DFT results

As measured, unstrained MgAl2O4 (cubic spinel, Fd-3m) has a highest zone-centre phonon of 782 cm⁻¹ (single crystal, Raman spectroscopy).
Q: What does r2SCAN meta-GGA give for MgAl2O4 (Cmcm) (+2.25% uniaxial strain along [100]) (remark: without LO-TO splitting)?
A: The maximum zone-center phonon frequency (no LO-TO splitting) is 807 cm-1.

Task: estimate the DD-r²SCANH result for ordered Hf0.5Zr0.5O2 (I-4m2) (P = 5 GPa).
Answer: theoretical band gap 6.73 eV